DFT results

r²SCAN+U predicts that SrMgV(PO4)2 (space group P-1) has a maximum phonon frequency of 1174 cm^-1, a highest longitudinal-optic mode frequency at the Brillouin zone centre of 1174 cm^-1, an average phonon frequency of 468 cm^-1, a Debye temperature from the mean phonon frequency of 897 K, a maximum phonon gap of 276 cm^-1 and a ZPE of 87.0 meV atom⁻¹. r²SCAN+U predicts that NiSnTeO6 (space group No. 163) has a maximum phonon frequency of 763 cm^-1, an average phonon frequency of 399 cm^-1, a Debye temperature from the mean phonon frequency of 765 K, a maximum phonon gap of 24 cm^-1, a ZPE of 74.2 meV atom⁻¹ and a specific isochoric heat capacity cv at T = 298 K of 0.407 kJ/(kg K). r²SCAN+rVV10 gives AgTaO(SeO3)2 (space group Cmcm) a maximum phonon frequency of 947 cm^-1. r²SCAN+rVV10 gives rock-salt potassium bromide (space group No. 225) a maximum phonon frequency of 169 cm^-1, a highest longitudinal-optic mode frequency at the Brillouin zone centre of 169 cm^-1, an average phonon frequency of 96 cm^-1, a Debye temperature from the mean phonon frequency of 184 K, a maximum phonon gap of 10 cm^-1 and a ZPE of 17.9 meV atom⁻¹. In experiments on it, the zone-centre LO phonon is 163 cm⁻¹ (at 77 or 295 K) and the Debye temperature is 177 K (representative value). r²SCAN+U gives gasparite-(Ce) (cerium arsenate) a maximum phonon frequency of 914 cm^-1, a highest longitudinal-optic mode frequency at the Brillouin zone centre of 905 cm^-1, an average phonon frequency of 371 cm^-1, a Debye temperature from the mean phonon frequency of 712 K, a maximum phonon gap of 267 cm^-1 and a ZPE of 69.0 meV atom⁻¹. r²SCAN+rVV10 predicts that C4H14F2N2O10P2U2 (space group No. 2) has a maximum phonon frequency of 3300 cm^-1, a highest longitudinal-optic mode frequency at the Brillouin zone centre of 3299 cm^-1, an average phonon frequency of 983 cm^-1, a Debye temperature from the mean phonon frequency of 1886 K, a maximum phonon gap of 826 cm^-1 and a ZPE of 182.8 meV atom⁻¹. r²SCAN+rVV10 predicts that vacancy-ordered double perovskite cesium hexabromoplatinate has a maximum phonon frequency of 233 cm^-1, a highest longitudinal-optic mode frequency at the Brillouin zone centre of 233 cm^-1, an average phonon frequency of 105 cm^-1, a Debye temperature from the mean phonon frequency of 202 K, a maximum phonon gap of 59 cm^-1 and a ZPE of 19.6 meV atom⁻¹. r²SCAN predicts that YPd2Sn (space group No. 225) has a maximum phonon frequency of 185 cm^-1, an average phonon frequency of 101 cm^-1, a Debye temperature from the mean phonon frequency of 194 K, a maximum phonon gap of 34 cm^-1, a ZPE of 18.8 meV atom⁻¹ and a specific isochoric heat capacity cv at T = 298 K of 0.232 kJ/(kg K). In experiments on YPd2Sn (Fm-3m), the Debye temperature is 165 K (calorimetric, specific heat). r²SCAN gives Cu2In2SeS3 (space group C2) (remark: may be too low, without LO-TO splitting) a maximum phonon frequency of 321 cm^-1. r²SCAN+rVV10 predicts that Li2BaSiSe4 (space group No. 121) has a maximum phonon frequency of 446 cm^-1, a highest longitudinal-optic mode frequency at the Brillouin zone centre of 441 cm^-1, an average phonon frequency of 193 cm^-1, a Debye temperature from the mean phonon frequency of 371 K, a maximum phonon gap of 69 cm^-1 and a ZPE of 35.9 meV atom⁻¹. r²SCAN gives InSiO3 (space group No. 162) a maximum phonon frequency of 921 cm^-1, a highest longitudinal-optic mode frequency at the Brillouin zone centre of 921 cm^-1, an average phonon frequency of 462 cm^-1, a Debye temperature from the mean phonon frequency of 886 K, a maximum phonon gap of 6 cm^-1 and a ZPE of 85.9 meV atom⁻¹. r²SCAN predicts that lithium orthotellurate (Li6TeO6) (space group No. 148) has a maximum phonon frequency of 768 cm^-1, a highest longitudinal-optic mode frequency at the Brillouin zone centre of 768 cm^-1, an average phonon frequency of 410 cm^-1, a Debye temperature from the mean phonon frequency of 786 K, a maximum phonon gap of 0 cm^-1 and a ZPE of 76.2 meV atom⁻¹. r²SCAN predicts that Ba2PbB6O12 (space group No. 167) has a maximum phonon frequency of 1528 cm^-1, an average phonon frequency of 559 cm^-1, a Debye temperature from the mean phonon frequency of 1072 K, a maximum phonon gap of 185 cm^-1, a ZPE of 103.9 meV atom⁻¹ and a specific isochoric heat capacity cv at T = 298 K of 0.432 kJ/(kg K). r²SCAN gives PZO (PbZrO3) (space group No. 8) a maximum phonon frequency of 788 cm^-1, a highest longitudinal-optic mode frequency at the Brillouin zone centre of 760 cm^-1, an average phonon frequency of 276 cm^-1, a Debye temperature from the mean phonon frequency of 529 K, a maximum phonon gap of 100 cm^-1 and a ZPE of 51.3 meV atom⁻¹. r²SCAN gives lanthanum oxytelluride (La2O2Te) (space group No. 194) a maximum phonon frequency of 523 cm^-1, an average phonon frequency of 201 cm^-1, a Debye temperature from the mean phonon frequency of 386 K, a maximum phonon gap of 0 cm^-1, a ZPE of 37.4 meV atom⁻¹ and a specific isochoric heat capacity cv at T = 298 K of 0.259 kJ/(kg K). r²SCAN gives cubic antiperovskite Ca3SbN a maximum phonon frequency of 476 cm^-1, a highest longitudinal-optic mode frequency at the Brillouin zone centre of 428 cm^-1, an average phonon frequency of 204 cm^-1, a Debye temperature from the mean phonon frequency of 392 K, a maximum phonon gap of 0 cm^-1 and a ZPE of 38.0 meV atom⁻¹. r²SCAN predicts that Ta3Se4 (space group No. 176) has a maximum phonon frequency of 262 cm^-1, an average phonon frequency of 161 cm^-1, a Debye temperature from the mean phonon frequency of 308 K, a maximum phonon gap of 7 cm^-1, a ZPE of 29.9 meV atom⁻¹ and a specific isochoric heat capacity cv at T = 298 K of 0.192 kJ/(kg K). r²SCAN predicts that YSO (Y2SiO5) (space group No. 62) has a maximum phonon frequency of 1016 cm^-1, a highest longitudinal-optic mode frequency at the Brillouin zone centre of 1016 cm^-1, an average phonon frequency of 401 cm^-1, a Debye temperature from the mean phonon frequency of 770 K, a maximum phonon gap of 44 cm^-1 and a ZPE of 74.6 meV atom⁻¹. r²SCAN+rVV10 gives Ge5F12 (space group No. 14) a maximum phonon frequency of 692 cm^-1, a highest longitudinal-optic mode frequency at the Brillouin zone centre of 692 cm^-1, an average phonon frequency of 258 cm^-1, a Debye temperature from the mean phonon frequency of 495 K, a maximum phonon gap of 46 cm^-1 and a ZPE of 47.9 meV atom⁻¹. r²SCAN gives ZnGaAlS4 (space group No. 82) a maximum phonon frequency of 481 cm^-1, a highest longitudinal-optic mode frequency at the Brillouin zone centre of 481 cm^-1, an average phonon frequency of 248 cm^-1, a Debye temperature from the mean phonon frequency of 476 K, a maximum phonon gap of 42 cm^-1 and a ZPE of 46.2 meV atom⁻¹. r²SCAN predicts that ScCo3C (space group No. 221) has a maximum phonon frequency of 683 cm^-1, an average phonon frequency of 280 cm^-1, a Debye temperature from the mean phonon frequency of 537 K, a maximum phonon gap of 241 cm^-1, a ZPE of 52.0 meV atom⁻¹ and a specific isochoric heat capacity cv at T = 298 K of 0.448 kJ/(kg K). r²SCAN predicts that NbIrSi (space group No. 62) (remark: may be too low, without LO-TO splitting) has a maximum phonon frequency of 448 cm^-1. r²SCAN+rVV10 predicts that CoFeS2 (space group No. 39) has a maximum phonon frequency of 371 cm^-1, a highest longitudinal-optic mode frequency at the Brillouin zone centre of 371 cm^-1, an average phonon frequency of 227 cm^-1, a Debye temperature from the mean phonon frequency of 436 K, a maximum phonon gap of 34 cm^-1 and a ZPE of 42.3 meV atom⁻¹. r²SCAN predicts that BeP2 (space group P41212) has a maximum phonon frequency of 631 cm^-1, a highest longitudinal-optic mode frequency at the Brillouin zone centre of 628 cm^-1, an average phonon frequency of 392 cm^-1, a Debye temperature from the mean phonon frequency of 753 K, a maximum phonon gap of 45 cm^-1 and a ZPE of 73.0 meV atom⁻¹.